Simulation summary

Formula  Symmetry  Case  Method  Remark  Calculated bandgap [eV]  experimental value
Li2AuCu3  P4/mmm  -  HSE  -  0.00  -
NiZnAs  F-43m  -  r2SCAN+rVV10  -  0.00  -
Li6BiSb  Pmmn  superlattice, 2/2 stacking  r²SCAN  -  0.90  -
MgHgMo2N4  P-3m1  -  HSE  -  0.00  -
Lu2ScF9  R-3  -  B1WC  -  7.94  -
γ′-trinickel aluminide  Pm-3m  +3.6% equibiaxial strain in (110), other strain components zero  r2SCAN+rVV10  -  0.00  unstrained Ni3Al (Cu3Au type, Pm-3m): band gap 0 eV (a metal, no gap)
Ba3Lu2S6  I4/mmm  -  RS-DDH+SOC  -  2.84  -
ScHfN2  P4/mmm  -  r²SCAN  -  0.00  -
HgSe (mercuric selenide)  Pnma  -  LDA  doubtful: the gap is so narrow that the bands may be crossed or inverted  0.10  HgSe (F-43m): band gap 0.0 eV (zero-gap material)
Na2CdCl4  Cmmm  -  GW (G0W0@HSE06)  -  6.94  -
K2SrSnTe4  I-42m  uniaxially strained by +0.75% along [100]  EV93  -  1.35  -
LiSr2BiO  P4/mmm  -  B1WC  -  0.63  -
MgCN2 (magnesium cyanamide)  R-3m  under 16 GPa  GLLB-SC  -  5.76  -
hexagonal sodium antimonide  P6_3/mmc  -  HSE  -  1.09  band gap 1.1 eV (α)
Ca2MgPAs  Cmc2_1  +0.8% (010) biaxial strain  mTASK  -  2.66  -
Fr2NaGaF6  Fm-3m  -  HSE  -  7.68  -
2H-niobium diselenide  -  strained +4.5% in shear between [1-100] and [0001]  HSE06+D3(BJ)  -  0.00  unstrained NbSe2 (P63/mmc): band gap 0 eV (a metal, no gap)
CaLaTi4Ir6  I4/mmm  -  LDA  -  0.00  -
ZrPtPdZn  F-43m  -  PBEsol+DMFT  -  0.00  -
rock-salt zinc(II) oxide  Fm-3m  uniaxially strained by +0.75% along [001]  GGA-PBEsol  doubtful: two programs disagree under PBEsol  0.86  unstrained ZnO (P63mc): band gap 3.3 eV (298 K)
Ba6Cu2AuBi3  Immm  -  HSE  -  0.44  -
Mg3Al2O6  R3m  -  HSE  -  5.42  -
WIrGe  F-43m  -  PBEsol+SOC  -  0.00  -
CuGaAl  F-43m  -  LDA  -  0.00  -
Al2PAs  R-3m  -  HSE  -  0.00  -
La2Rh3Ge  R-3m  at the lattice parameters of Y2Rh3Ge  HSE  -  0.00  -
Ba4CdTe5  I4/mmm  at the lattice parameters of Ba4SrTe5  HSE  -  1.17  -
CsCl-type iron monosilicide  -  +1% (110) biaxial strain  HSE  -  0.00  unstrained FeSi (ε, B20, P213): band gap 0.06 eV
MoB (molybdenum monoboride)  I4_1/amd  -  optB86b-vdW  -  0.00  band gap 0 eV (α, metallic, no gap)
pyrite-type magnesium peroxide  -  uniaxially strained by -1.5% along [001]  HSE  -  6.55  MgO2 (Pa-3): optical gap 4.41 eV (nanostructure, UV-Vis absorption)
BaYPd2Ga2  P-3m1  -  PBEsol+DMFT  -  0.00  -
Ag2CuSbSe4  I-4  -  r2SCAN+D3(BJ)  -  0.00  -